Computed values

According to DFT-PBEsol, Mg3Hg2SeTe4 (R3m) has a cell volume per atom of 32 Å^3/atom.

According to DFT-r2SCAN, Pb3Zn3SeTe5 (P3m1) has a cell volume per atom of 35 Å^3/atom.

According to DFT-PBEsol, orthorhombic Hg3PbS2Se2 (No. 35) has a cell volume per atom of 28 Å^3/atom.

According to DFT-r2SCAN, U2Co3Al (P63/mmc) has a cell volume per atom of 14 Å^3/atom.

At the DFT-HSE06 level, rhombohedral PtZr3S6Se2 (No. 166) (uniaxial [0001] strain of +1.6%) shows a cell volume per atom of 24 Å^3/atom.

According to DFT-r2SCAN, cubic NaMoTl2F6 (No. 225) has a cell volume per atom of 16 Å^3/atom. When it is measured, the volume is 16.17 Å³/atom (diffraction).

At the PET-OMAD-S (machine-learned potential) level, CdNb2O6 (C2/m) (-1.2% biaxial strain in the (001) plane) shows a cell volume per atom of 13 Å^3/atom.

According to DFT-HSE06, monoclinic CsAgAu2Se2 (No. 12) (-0.8% (001) biaxial strain) has a cell volume per atom of 35 Å^3/atom.

At the DFT-HSE06 level, Nb2Mo5 (C2/m) shows a cell volume per atom of 16 Å^3/atom.

According to DFT-r2SCAN, Pb3Cd2Te5 (R-3m) has a cell volume per atom of 32 Å^3/atom.

At the SOGGA11 level, SrTlO6I (P312) (-3% uniaxial strain along [1-100]) shows a cell volume per atom of 17 Å^3/atom.

According to DFT-PBEsol, orthorhombic Cs3AgGe4 (No. 59) has a cell volume per atom of 35 Å^3/atom.